crystal  space group  system  theory  remark  result  lab value
ReSSe  P-3m1  nanosheet, 3L  optB88-vdW  doubtful  work function φ 4.4 eV  -
caesium iodate  R3m  neutral native I interstitial (I_i), 35 atoms/cell  hybrid DFT (HSE06)  -  computed energy gap between occupied and unoccupied states 2.155 eV; total spin magnetic moment of the cell 1 μB; maximum local spin moment 0.354 μB  -
Li4SiGeO6  Cm  -  DFT (r2SCAN)  -  directionally averaged hole effective mass (harmonic mean) 2.589 m₀  -
Mn4Co2CuAuAl8  Fmmm  -  PET-OMat-S (machine-learned potential)  -  Voigt–Reuss–Hill shear modulus 68.27 GPa; isotropic Young's modulus in the Voigt–Reuss–Hill (VRH) scheme 176.1 GPa; highest zone-center phonon frequency of the computed cell 379.0 1/cm; mixing energy relative to Mn2CoAuAl4 and Mn2CoCuAl4 in the Pmmm structure -0.881 meV/atom  -
MoCrAl  I4mm  -  PW91  doubtful: it includes the strain energy of another functional's geometry  E_f -0.1 eV/atom  -
Pb6CdHgSe2Te6  Imm2  -  DFT (PBEsol)  -  E_f -0.3 eV/atom  -
MgCd4Te5  Imm2  -  DFT (PBE)  -  volume per atom 36 Å^3/atom  -
SrBiS2F  P4/nmm  sheet, 1 layer  vdW-DF  -  computed band gap 0.9 eV  SrBiS2F (P4/nmm): optical gap = 1.07 eV (at an unstated temperature, by optical absorption, on a powder)
SrLaGe4  P6/mmm  (11-20) surface, 4.4 Å film  DFT-LDA  -  density of states within about 0.2 eV of the Fermi energy 0.423 states/eV per atom  -
Pb3Si2C  I-4m2  (100) surface, 6.2 Å film  r2SCAN+rVV10  -  work function φ 4.2 eV  -
Sn3ZnO4  Pmm2  nanosheet, 1L  r2SCAN+D3(BJ)  -  directionally averaged hole effective mass (harmonic mean) 4.986 m₀  -
TiAsCl  P3m1  nanosheet, 1L  HSEsol  doubtful  E_vac − E_CBM 4.1 eV  -
TiMoSSe3  P3m1  neutral vacancy on the Ti sublattice (V_Ti) (next to 6 Se), 36 atoms/cell  GFN1-xTB (tight binding)  doubtful: it relaxed to a cell whose proportions differ from the given one's by over 8%  density of states within about 0.4 eV of the Fermi energy 0.445 states/eV per atom  -
TiBr3Cl  C2  -  PBE+D3(BJ)  -  computed band gap 1.6 eV  -
1T-titanium(IV) selenide  -  nanosheet, 4L  DFT (r2SCAN)  -  density of states within about 0.2 eV of the Fermi energy 0.232 states/eV per atom  -
GeSb2S4  R3m  Ga substituting for Ge, 1 in 4  rev-vdW-DF2  -  lattice constant a 3.884 Å; lattice parameter c 37.95 Å; average bond length at the dopant site (3 nearest neighbors) 2.260 Å; relative change in mean atomic volume 1.606 %  -
gallium(II) selenide  -  neutral Se-on-Ga antisite (Se_Ga) in a sheet, 36 atoms/cell  DFT (PBEsol)  -  total spin magnetic moment of the cell 1 μB; maximum local spin moment 0.178 μB  -
SnGe2Si  I212121  -  PET-OMat-S (machine-learned potential)  -  volume per atom 26 Å^3/atom  -
TaNiSi2 (100) surface  Pmn2_1  film thickness 8.2 Å  DFT (PBE)  -  density of states within about 0.2 eV of the Fermi energy 0.435 states/eV per atom  -
InGaAs2  P3m1  (11-20) surface, 4.2 Å film  DFT (PBEsol)  -  ionization potential 5.5 eV  -
ferroelectric LiTaO3  R3c  (11-20) surface, 5.1 Å film  DFT (PBEsol)  -  E_vac − E_CBM 2.4 eV  -
cubic zirconium mononitride  -  neutral H interstitial defect (H_i), 54 atoms/cell  DFT (PBE)  -  density of states within about 0.4 eV of the Fermi energy 0.319 states/eV per atom  -
PtPdSi2 (010) surface  P2_1/m  film thickness 3.6 Å  rev-vdW-DF2  -  work function φ 5.0 eV  -
PbSi3C4  P3m1  Ta on the Pb site (Ta_Pb), site fraction 1/4  DFT (PBE)  -  ΔE_sub -3.8 eV  -